Calculated properties

compound & space group & functional & average volume per atom [Å3/atom] & expt. \\
\hline
epsilon-TiO & - & r2SCAN & 10.3 & TiO (Fm-3m): volume = 9.11 Å³/atom (diffraction) \\
V2BeSi3 & C2221 & r2SCAN & 12.1 & - \\
double perovskite La$_{2}$NiTiO$_{6}$ & - & r²SCAN+U & 12.2 & - \\
L12 FePd3 & Pm-3m & r2SCAN & 14.4 & - \\
ScMnRh$_{2}$ & P4/mmm & r2SCAN & 15.3 & - \\
LiVS2 & P-3m1 & r²SCANh & 16.0 & volume = 15.19 Å³/atom (diffraction) \\
Hg$_{3}$In$_{6}$P$_{5}$S$_{4}$ & I$\bar{4}$m2 & PBEsol & 25.8 & - \\
Ni$_{2}$V$_{8}$O$_{15}$ & C2/c & r2SCAN & 9.8 & - \\
Li$_{2}$AlBTe$_{4}$ & Pc & B3LYP & 27.9 & - \\
ScSbTe$_{3}$ & Fddd & r²SCAN+rVV10 & 32.8 & - \\
Ca$_{3}$LaIr & Cmcm & r2SCAN & 35.6 & - \\
HgZnAsCl & Pna2$_{1}$ & r2SCAN & 28.9 & - \\
GdCmCd$_{4}$ & P6/mmm & r2SCAN & 24.8 & - \\
Cs$_{3}$Bi$_{2}$V$_{3}$O$_{12}$ & R3c & r2SCAN & 20.9 & - \\
NaPTeO$_{5}$ & P$\bar{1}$ & r²SCAN+rVV10 & 12.8 & - \\
Lu$_{6}$TeO$_{12}$ & R$\bar{3}$ & HSE06 & 12.9 & - \\
Tl$_{2}$PbIn$_{2}$S$_{5}$ & Cm & r2SCAN & 25.7 & - \\
Nb$_{2}$Ge & Pnma & r2SCAN & 17.1 & - \\
NiV$_{2}$O$_{6}$ & R3 & r²SCAN+U & 10.7 & NiV2O6 (P-1): volume = 10.88 Å³/atom (diffraction) \\
SrSb$_{2}$Te$_{4}$ & R$\bar{3}$m & r²SCAN+rVV10 & 34.2 & - \\
InSBr & Pbca & HSE06 & 35.8 & - \\
Sn2SbAs3 & Imm2 & r²SCAN+rVV10 & 24.6 & - \\
PbHfSiO$_{5}$ & P$\bar{1}$ & r2SCAN & 13.3 & - \\
MgCoAl$_{4}$ & Cmcm & r2SCAN & 16.0 & - \\